{"formula": "C2H5N3O3", "sg": "Cc, #9", "case": "at 3 gigapascals", "xc": "rVV10", "mean atomic volume [Å³/atom]": 7.5, "measured": "C2H5N3O3 (Cc) at ambient pressure: volume 8.42 Å³/atom (77 K, diffraction)"}
{"formula": "Zr4VB3N2", "sg": "R-3m, #166", "xc": "PBEsol", "mean atomic volume [Å³/atom]": 12.3}